{"compound": "KAsSe2", "space_group": "No. 9", "method": "revPBE+D3", "enthalpy of formation [eV atom⁻¹]": -0.58}
{"compound": "InCdCsTe3", "space_group": "No. 15", "method": "revPBE+D3", "remark": "it relaxed far from the starting structure", "enthalpy of formation [eV atom⁻¹]": -0.54}
{"compound": "skutterudite IrAs3", "method": "AM05", "enthalpy of formation [eV atom⁻¹]": -0.43}
{"compound": "KBO2", "space_group": "No. 167", "method": "HSE06", "enthalpy of formation [eV atom⁻¹]": -2.37, "experimental value": "formation enthalpy -994.96 kJ/mol (298 K)"}
{"compound": "3R-ZrCl2", "method": "r2SCAN-L", "enthalpy of formation [eV atom⁻¹]": -1.89, "experimental value": "ZrCl2 (phase not stated): formation enthalpy -502 kJ/mol (298.15 K)"}
{"compound": "LuCo3B2", "space_group": "P6/mmm", "method": "r2SCAN+D4", "enthalpy of formation [eV atom⁻¹]": -0.47}
{"compound": "α-As2Te3", "space_group": "C2/m", "method": "HSEsol", "enthalpy of formation [eV atom⁻¹]": -0.01, "experimental value": "formation enthalpy -9 kcal/mol, or -0.0781 eV/atom (298 K)"}
{"compound": "pyrite-type NiSe2", "method": "revPBE", "enthalpy of formation [eV atom⁻¹]": -0.14, "experimental value": "formation enthalpy -26 kcal/mol (298 K)"}
{"compound": "BaV2O8Se", "space_group": "No. 62", "method": "vdW-DF-cx", "enthalpy of formation [eV atom⁻¹]": -2.23}
{"compound": "Sc5Si3", "space_group": "No. 193", "method": "PET-OMat (a learned potential that was trained on PBE), at its own relaxed structure and not DFT's", "enthalpy of formation [eV atom⁻¹]": -0.77, "experimental value": "formation enthalpy -719.1 kJ/mol (solute-solvent drop calorimetry at 1473 K)"}
{"compound": "tetragonal BaC2", "space_group": "No. 139", "method": "rev-vdW-DF2", "enthalpy of formation [eV atom⁻¹]": 0.00, "experimental value": "formation enthalpy -74.057 kJ/mol (298 K)"}
{"compound": "Fe3Y", "space_group": "No. 166", "method": "BLYP", "enthalpy of formation [eV atom⁻¹]": -0.12}
{"compound": "LuSi", "space_group": "No. 63", "method": "PBE+D3", "enthalpy of formation [eV atom⁻¹]": -0.87}
{"compound": "Sn2RbBr5", "space_group": "No. 140", "method": "GGA-PBEsol", "enthalpy of formation [eV atom⁻¹]": -1.04}
{"compound": "Rh2Si", "space_group": "Pnma", "method": "PET-OMATPES (a learned potential that was trained on r2SCAN), at its own relaxed structure and not DFT's", "enthalpy of formation [eV atom⁻¹]": -0.74}
{"compound": "Sn3MgCs2Se8", "space_group": "No. 19", "method": "LDA", "enthalpy of formation [eV atom⁻¹]": -0.72}
{"compound": "hexagonal Laves phase Fe2Nb", "method": "B3LYP", "enthalpy of formation [eV atom⁻¹]": 0.03, "experimental value": "formation enthalpy -61.505 kJ/mol (298 K)"}
{"compound": "orpiment (As2S3)", "space_group": "No. 14", "method": "LAK", "enthalpy of formation [eV atom⁻¹]": -0.19, "experimental value": "formation enthalpy -83 kJ/mol (orpiment, single crystal, 298 K)"}
{"compound": "1:2 ordered perovskite Ta2MgBa3O9", "method": "r2SCAN+rVV10", "enthalpy of formation [eV atom⁻¹]": -3.38}
{"compound": "LaPdBi", "space_group": "F-43m", "method": "LDA", "enthalpy of formation [eV atom⁻¹]": -1.00}
{"compound": "delta-YH2", "space_group": "No. 225", "method": "PBE+D3", "enthalpy of formation [eV atom⁻¹]": -0.78, "experimental value": "formation enthalpy -226 kJ/mol"}
{"compound": "spinel Cr2ZnO4", "method": "BLYP", "enthalpy of formation [eV atom⁻¹]": -2.01, "experimental value": "formation enthalpy -1539 kJ/mol (third-law analysis of published high-temperature equilibria)"}
{"compound": "CsCl-type AuTm", "space_group": "No. 221", "method": "SCAN", "enthalpy of formation [eV atom⁻¹]": -1.13}
{"compound": "beta-MnS", "method": "PBE+D3", "remark": "D3 may have made this false", "enthalpy of formation [eV atom⁻¹]": -0.74, "experimental value": "formation enthalpy -47.6 kcal/mol, or -1.03 eV/atom (β, sphalerite, 298 K)"}
{"compound": "NbI5", "space_group": "No. 2", "method": "HSE06", "enthalpy of formation [eV atom⁻¹]": -0.52, "experimental value": "NbI5 (phase not stated): formation enthalpy -268.6 kJ/mol (298 K)"}
{"compound": "CdSr2Ge2OS6", "space_group": "No. 113", "method": "HSE06", "enthalpy of formation [eV atom⁻¹]": -1.34}
{"compound": "gamma-Ni31Si12", "method": "vdW-DF3-opt2", "enthalpy of formation [eV atom⁻¹]": -0.49, "experimental value": "formation enthalpy -1850 kJ/mol"}
{"compound": "Rh3Ti", "space_group": "No. 221", "method": "r2SCAN+D4", "enthalpy of formation [eV atom⁻¹]": -0.67}
{"compound": "TmPO4", "space_group": "No. 141", "method": "vdW-DF-cx", "enthalpy of formation [eV atom⁻¹]": -3.17, "experimental value": "formation enthalpy -1965 kJ/mol, or -3.394 eV/atom (powder, 298.15 K, oxide-melt solution calorimetry)"}
{"compound": "PbCl2-type ThS2", "space_group": "No. 62", "method": "HSE06+D3", "enthalpy of formation [eV atom⁻¹]": -2.34, "experimental value": "formation enthalpy -2.164 eV/atom (298 K)"}
{"compound": "monoclinic ZnAs2", "method": "r²SCAN", "enthalpy of formation [eV atom⁻¹]": -0.23, "experimental value": "formation enthalpy -73.61 kJ/mol (emf of a molten-salt cell)"}
{"compound": "InHg7S6Cl5", "space_group": "No. 2", "method": "HSE06+D3", "enthalpy of formation [eV atom⁻¹]": -0.59}